With MS2, we obtain for Mo1 Sn1 Te4 (P2/m, no. 10) (remark: doubtful: it includes the strain energy of another functional's geometry) an energy of formation of -0.09 eV/atom.

Calculations on SnBiGaTe4 (R3m) (on the lattice of SnBiSbTe4) with DFT-PBEsol yield a density of states within about 0.2 eV of the Fermi level of 0.364 states/eV per atom.

Calculations on Pb2FeTaO6 (lead iron tantalate) (P4/mmm, no. 123) (under +5.4% shear between [110] and [001]) with AM05 (remark: not the ground state) yield a density of states within about 0.2 eV of the Fermi level of 0.287 states/eV per atom, a spin polarisation near the Fermi level of -44.39 % and a largest spin moment on one atom of 3.120 μB. When unstrained Pb2FeTaO6 (alloy, R3m) is measured, the ordered moment is 3.08 μB (for Fe, 10 K, neutron powder diffraction).

Calculations on cubic SrTiO3 (Pm-3m) (-0.8% uniaxial strain along [111]) with GW (G₀W₀@PBE) yield a theoretical band gap of 3.34 eV. In the lab, unstrained SrTiO3 (perovskite, Pm-3m) shows a band gap of 3.3 eV.